DFT results

β-cristobalite O2Si in I-42d; HSE06+D3(BJ); calculated direct band gap: 7.519 eV; vs observed: O2Si (P42/mnm): optical gap = 8.75 eV (single crystal, 290 K, optical absorption threshold)
KLaO6Ti2 in Amm2; PBE; CBM effective mass: 1.01 m_e
CN2Zr3 in C2/m; r²SCAN; formation energy per atom: -1.7 eV/atom
AgTlSe in Pnma; LDA (remark: doubtful: the gap is so narrow that the bands may be inverted); directional harmonic mean hole mass ⟨1/mh*⟩⁻¹: 0.570 m_e
MoSSe in P-6m2; PBE; calculated direct band gap: 0.776 eV
MnP-type NiSi in Pnma, -0.8% (010) biaxial strain; PBEsol; atomic volume: 12 A^3/atom; vs observed: unstrained NiSi (Pnma): volume = 12.15 Å³/atom (diffraction)
BiPb in P4/mmm, -3% (110) biaxial strain; PBEsol (remark: doubtful); E_strain: 4.599 meV per atom
HfTiVN3 in I4mm, +0.5% biaxial strain in the (001) plane; PBEsol; atomic volume: 10 A^3/atom
ErNi2Si2 in I4/mmm; PBEsol; calculated Eg: 0.0 eV
ordered AlP0.2As0.8 in Cm, using the Ga5PAs4 cell parameters; PBEsol; directional harmonic mean hole mass ⟨1/mh*⟩⁻¹: 0.261 m_e
Hf2O10V2Zr in R3m; PET-OMat-S (machine-learned potential); G_VRH: 111.3 GPa; Hill Young's modulus EH: 289.6 GPa; elastic stiffness coefficient c11: 389.6 GPa; elastic stiffness coefficient c12: 149.8 GPa; elastic stiffness coefficient c13: 196.6 GPa; elastic stiffness coefficient c33: 322.9 GPa
Mn3WZn4 in P4/mmm; PBE; near-Fermi-level density of states (DOS, window half-width ≈ 0.2 eV): 0.526 states/eV per atom; spin polarization P close to the Fermi level: -11.05 %; highest spin moment of any atom: 3.117 μ_B